1. Ag2CuSn intermetallic (Pmm2): LDA density of states within about 0.4 eV of the Fermi level 0.268 states/eV per atom
2. B2 FeCo (Pm-3m): WC (remark: doubtful) density of states within about 0.4 eV of the Fermi level 0.670 states/eV per atom, spin polarisation near the Fermi level -54.82 %
3. NbCo2Ni intermetallic (P4/mmm): r2SCAN density of states within about 0.4 eV of the Fermi level 0.410 states/eV per atom, largest spin moment on one atom 0.621 μB
4. ordered W0.125Mo0.875N (Cm), neutral interstitial O (O_{i}), 32 atoms/cell: r2SCAN density of states within about 0.4 eV of the Fermi level 0.287 states/eV per atom
5. ScZrCu2 intermetallic (P4/mmm): r2SCAN density of states within about 0.4 eV of the Fermi level 0.958 states/eV per atom
6. hexagonal Pd2As, Ge at the As position (Ge_{As}) (site 1 of 2), 11.1% Ge doping: AM05 density of states within about 0.4 eV of the Fermi level 0.483 states/eV per atom
7. SiAl7 (P4/mmm): PBE density of states within about 0.4 eV of the Fermi level 0.407 states/eV per atom
8. ordered ZrTa0.5Nb0.5N2 (Pmm2), Ti at the Nb position (Ti_{Nb}), 1-in-4 replacement: PBEsol density of states within about 0.4 eV of the Fermi level 0.355 states/eV per atom
9. nickel (Ni) (Fm-3m): LDA density of states within about 0.4 eV of the Fermi level 1.497 states/eV per atom, spin polarisation near the Fermi level -63.62 %, largest spin moment on one atom 0.639 μB; vs expt.: ordered moment 0.62 μB (for Ni, neutron scattering)
10. Si2CGe (R3m), P at the C position (P_{C}), 1-in-7 replacement: RPBE+SOC density of states within about 0.4 eV of the Fermi level 0.204 states/eV per atom
11. ordered Sn0.5Ge0.5Se2 (P-3m1): r²SCAN+D3(BJ) (remark: doubtful: the average over energy may be far from the value at the Fermi level itself, and can even change the other way) density of states within about 0.4 eV of the Fermi level 0.131 states/eV per atom
12. rocksalt indium phosphide (Fm-3m), C at the P position (C_{P}), 1-in-16 replacement: RPBE density of states within about 0.4 eV of the Fermi level 0.403 states/eV per atom